Calculated properties

Within PBEsol, trigonal AgAlS$_{2}$ (P3m1, #156) is found to have a V/N of 17.9 A^3/atom. When AgAlS2 (P3m1) is measured, the volume is 18.14 Å³/atom (diffraction). monoclinic Rb$_{2}$Au$_{2}$SeS$_{5}$ (C2, #5) was studied in HSE06, where its theoretical energy gap equals 2.84 eV. Within r²SCAN+D3(BJ), rhombohedral CTe$_{14}$ (R-3m, #166) is found to have an absorption edge at α = 10 μm⁻¹ of 1.184 eV, a R(589 nm) of 45.41 %, a refractive index n (λ = 589 nm) of 4.145, a 589 nm extinction coefficient of 1.975, a refractive index n (λ = 193 nm) of 2.061 and a 193 nm extinction coefficient of 1.314. rhombohedral MoCo$_{3}$ (R-3m, #166) was studied in r2SCAN, where its V/N equals 11.3 A^3/atom. Measurements on MoCo3 (P63/mmc) find a volume of 11.69 Å³/atom (diffraction). Within LDA, triclinic VI$_{5}$ (P-1, #2) (under 6 GPa) is found to have a magnetic moment of 0.05 μ_B/atom. Zr2S (P63/mmc) (at 5 GPa) was studied in HSE12s, where its V/N equals 19.4 A^3/atom. Within MACE-MPA-0 (machine-learned potential), NbNi (P4/mmm) is found to have a V/N of 14.4 A^3/atom. Within PET-MAD-S 1.6 (machine-learned potential), hexagonal NaYO$_{2}$ (P6$_{3}$/mmc, #194) (under 10 GPa) is found to have a C44 of 27.69 GPa, a Poisson's ratio from the Hill-averaged bulk and shear moduli of 0.297, a polycrystalline longitudinal sound velocity of 6.504 km/s, a speed of sound (shear waves, polycrystal) of 3.492 km/s and an elastic Debye temperature θ$_{D}$ of 497.6 K.